How well do first-principles methods describe LiMnAs (P4/nmm)?

Density. Calculations give 4.04 g/cm³ with HSE, 4.17 g/cm³ with r²SCAN, 4.2 g/cm³ with r²SCANh, 4.516 g/cm³ with GGA-PBEsol, 4.32 g/cm³ with GGA-PBE and 4.23 g/cm³ with r²SCAN+rVV10. In the lab it is 4.02 g/cm³ (LiMnP type, measured density).

Lattice constant c. Calculations give 6.039 Å with GGA-PBEsol. In the lab it is 6.164 Å (tetragonal, 293 K, powder XRD) and 6.179 Å (diffraction).

Lattice constant a. Calculations give 4.07 Å with GGA-PBEsol. In the lab it is 4.262 Å (10 K, neutron powder diffraction).

Volume. Calculations give 16.41 Å³/atom with GGA-PBE, 18.05 Å³/atom with rSCAN, 16.77 Å³/atom with GGA-PBEsol, 17.12 Å³/atom with r²SCAN+rVV10, 15.67 Å³/atom with PET-OMat-S (machine-learned potential), 15.63 Å³/atom with SevenNet-l3i5 (machine-learned potential), 18.01 Å³/atom with r²SCANh, 18.25 Å³/atom with HSE and 17.41 Å³/atom with r²SCAN. Experiment gives 18.72 Å³/atom (diffraction).